PBE+D3(BJ) predicts that a sheet of 4H-plumbous iodide (1 layer) has an electron affinity χ of 3.74 eV.
PBE+D2 predicts that a sheet of SbVC$_2$ in R3m (1 layer) (remark: doubtful) has an electron affinity χ of 5.27 eV.
hybrid DFT (HSE06) predicts that a sheet of ordered PbSe$_{0.25}$S$_{0.75}$ (remark: doubtful) has an electron affinity χ of 4.55 eV.
DFT (r2SCAN) gives a (0001) slab of β-trigermanium tetranitride in P6$_3$/m (4.7 Å film) an electron affinity χ of 5.72 eV.
HSE06@PBE gives a (010) slab of monoclinic bismuth sesquioxide (8.1 Å film) an electron affinity χ of 2.43 eV.
TPSS gives a sheet of GaSe (gallium monoselenide) an electron affinity χ of 3.53 eV.
HSE06@PBE gives a (010) slab of ordered Ga$_{0.5}$Al$_{1.5}$S$_3$ in Cm (5.4 Å film) an electron affinity χ of 3.77 eV.
r2SCAN+rVV10 predicts that the (11-20) Zn2AsBr surface in R3m (d_slab = 10.1 Å) has an electron affinity χ of 3.99 eV.
DFT (PBEsol) gives a sheet of CdPbSn$_2$Cl$_8$ (cadmium lead tin chloride) an electron affinity χ of 4.21 eV.
DFT (PBEsol) predicts that the (100) surface of stishovite (SiO2) in P42/mnm (8.4 Å film) has an electron affinity χ of 3.95 eV. Experiment gives SiO2 (amorphous) an electron affinity of 0.9 eV (298 K).
DFT (PBE) predicts that the (001) surface of CaSnO3 in Pnma (11.2 Å film) has an electron affinity χ of 4.64 eV.
DFT (PBE) predicts that a sheet of ordered ZrNCl$_{0.75}$I$_{0.25}$ (remark: doubtful) has an electron affinity χ of 4.75 eV.
DFT (r2SCAN) predicts that the (11-20) surface of Zr2N2S in P63/mmc (3.6 Å film) has an electron affinity χ of 4.13 eV.
rev-vdW-DF2 gives a sheet of HfZrSe4 in C2/m (2 layers) an electron affinity χ of 5.36 eV.
PW91 gives a (11$\bar{2}$0) slab of Cd$_3$SeTe$_2$ in P3m1 (6.7 Å film) an electron affinity χ of 3.78 eV.
r2SCAN0 predicts that a (11$\bar{2}$0) slab of ordered In$_{0.5}$Ga$_{0.5}$As in P3m1 (6.2 Å film) has an electron affinity χ of 3.80 eV.
HSE06@PBE predicts that a sheet of ordered GaSe$_{0.5}$S$_{0.5}$ in P$\bar{3}$m1 (2 layers) has an electron affinity χ of 3.44 eV.
HSE06@PBE gives the (110) surface of zinc-blende InP in F-43m (10.5 Å film) an electron affinity χ of 3.95 eV. In experiments on the (110) surface of InP (F-43m), the electron affinity is 4.4 eV ((110) face, derived from the photoelectric threshold).
DFT (PBE) predicts that the (100) surface of CSi3 in Fmm2 (6.8 Å film) has an electron affinity χ of 4.35 eV.
HSE06@PBE predicts that a (11$\bar{2}$0) slab of Mg$_3$P$_2$ (trimagnesium diphosphide) in P$\bar{3}$m1 (8.3 Å film) has an electron affinity χ of 3.13 eV.
DFT (r2SCAN) gives a (11$\bar{2}$0) slab of ScGaAlN$_3$ (scandium gallium aluminum nitride) in P3m1 (6.4 Å film) an electron affinity χ of 2.46 eV.
DFT (PBE) predicts that a (10$\bar{1}$0) slab of 6H-zinc monosulfide (7.8 Å film) has an electron affinity χ of 4.17 eV. When ZnS (phase not stated) is measured, the electron affinity is 3.9 eV (300 K).
DFT (PBE) predicts that a (110) slab of ordered In$_{0.5}$Ga$_{0.5}$TlSe$_2$ in P2/m (17.0 Å film) has an electron affinity χ of 4.36 eV.
PBE+D3 predicts that a (001) slab of B1 lithium chloride (12.9 Å film) has an electron affinity χ of 0.57 eV.